Simulation summary

At the HISS level, Nb4S3Se5 (P3m1) (+2.4% uniaxial strain along [1-100]) shows a theoretical VBM–CBM gap of 0.00 eV.
According to HSE06+D3(BJ), TiNBr (R-3m) has a theoretical VBM–CBM gap of 1.37 eV.
According to MACE-MPA-0 (machine-learned potential), orthorhombic Ni5Ti (Cmmm) has a mean atomic volume of 11.5 A^3/atom.
At the WC level, CsBiS2 (R-3m) shows an average electron effective mass of 0.23 mₑ.
When BiCuOTe (P4/nmm) is measured, a = 4.04, c = 9.52 Å (powder). According to r²SCAN, tetragonal BiCuOTe (P4/nmm) has a lattice parameter a of 4.026 Å, a cell length c of 9.645 Å, a ρ of 8.839 g/cc, a mean nearest-neighbor separation of 2.499 Å, a shortest O–neighbor distance in the first coordination shell of 2.351 Å and a largest O–ligand distance in the first coordination shell of 2.351 Å.
According to HSE, tetragonal BCaKN2 (I-4m2) has a theoretical direct gap E_g,dir of 2.518 eV.
At the AM05 level, YV2Ga2 (I4/mmm) (at 5 GPa) shows a mean atomic volume of 16.4 A^3/atom.
According to GGA-PBEsol, tetragonal AsB2Sb (P-4m2) has a single-crystal elastic constant C33 of 230.6 GPa, a single-crystal elastic constant C44 of 119.3 GPa, a ν (Hill average) of 0.170, a Vickers hardness (empirical model) of 15.35 GPa, a polycrystalline P-wave velocity of 6.660 km/s and a transverse sound velocity v_t of the polycrystalline aggregate of 4.199 km/s.